DFT results

crystal  space group  system  functional  remark  result  experiment
Al6 Ni1 Rh3  #38  pressurized to 8 GPa  r2SCAN+rVV10  -  density of electronic states g(E) within roughly 0.2 eV on either side of the Fermi level 0.418 states/eV per atom  -
Sc2Bi2Sb2Te9  Cm  at 4 GPa  PET-MAD-S 1.6+D3(BJ) (machine-learned potential)  -  mean atomic volume 29.4 Å³/atom  -
Gd2 La1 O1 Sn1  #123  -  PBEsol+U  not the ground state  computed band gap 0.00 eV  -
Au1 Zn2  #71  -  PET-OMat-S (machine-learned potential)  doubtful; without LO-TO splitting  highest optical phonon frequency at Γ 169 cm^-1  -
LiYbAg2Sb2  P-3m1  +3% biaxial strain in the (0001) plane  r²SCAN  -  strain perpendicular to the (0001) plane -2.487 %  -
Ag2 As2 Ba1  #139  -  optB88-vdW  -  density of electronic states g(E) within roughly 0.2 eV on either side of the Fermi level 0.398 states/eV per atom  -
Al4 Co2 Pt1  #44  -  r2SCAN+SOC  -  density of electronic states g(E) within roughly 0.2 eV on either side of the Fermi level 0.441 states/eV per atom  -
C20H12Br2N4O4  Cc  -  HSE06+D3(BJ)  -  computed direct band gap 2.295 eV  -
Pt3 Rh1 Si4 Sr2  #115  -  r²SCAN  -  formation enthalpy -0.98 eV per atom  -
ZrTiFe2Ir2Al2  P-4m2  -  r²SCAN  -  m_h* (harmonic average over directions) 0.329 m_e  -
Al4 As1 Bi6 In3  #160  uniaxially strained by +1.6% along [0001], zero transverse strain  r²SCAN  -  mean nearest-neighbour distance 2.776 Å; minimum distance from Al to its nearest neighbors 2.775 Å; longest Al bond length in the first coordination shell 2.789 Å  -
Mo2 Ni2 W1  #107  -  GGA-PBEsol  -  density of electronic states g(E) within roughly 0.2 eV on either side of the Fermi level 0.361 states/eV per atom  -
ordered AlP0.2As0.4Sb0.4  #119  -  r²SCAN  -  formation enthalpy -0.45 eV per atom  -
Ba1 Ca1 In1 O6 Ru1  #216  at the lattice parameters of BaCaRuAlO6  HSE  -  magnetization M 0.30 μ_B/atom  -
Au4 Hg3  #71  -  HSEsol  -  density of electronic states g(E) within roughly 0.2 eV on either side of the Fermi level 0.251 states/eV per atom  -
C2 F6 S1  #11  -  SevenNet-0 (machine-learned potential)  doubtful: it includes the strain energy of another functional's geometry  formation enthalpy -1.04 eV per atom  -
TaWMo2C4  P3m1  +1% biaxial strain in the (0001) plane  r²SCAN  -  density of electronic states g(E) within roughly 0.2 eV on either side of the Fermi level 0.327 states/eV per atom; strain energy 5.186 meV/atom; mean in-plane stress σ_∥ (positive = tensile) 7.574 GPa  -
S3 Ti1  #63  -  LDA  -  mean atomic volume 17.4 Å³/atom  S3 Ti1 (P21/m): volume = 18.12 Å³/atom (293 K, diffraction)
Ba1 H1 I1 Te1  #186  -  LDA  doubtful: it relaxed to a cell whose proportions differ from the given one's by over 8%  lowest zone-center optical phonon frequency (negative if imaginary) 35.00 cm^-1  -
Mn1 Na2 S2  #72  -  GGA-PBEsol  not the ground state; without LO-TO splitting  highest optical phonon frequency at Γ 333 cm^-1  -
BaSbAs  P21/m  -1% uniaxial strain along [001]  r²SCAN  -  longest Sb bond length in the first coordination shell 2.898 Å; ⟨ε_⊥⟩ 0.267 %  -
Cu2SnS2Te  Imm2  -  rVV10  doubtful: it includes the strain energy of another functional's geometry  formation enthalpy -0.29 eV per atom  -
Li8 O8 Sn1 Ti1  #38  -  DD-RSH-CAM  -  computed band gap 7.20 eV  -
C1 N4 Ta5  #166  pressurized to 3 GPa  HSE  -  computed band gap 0.00 eV  -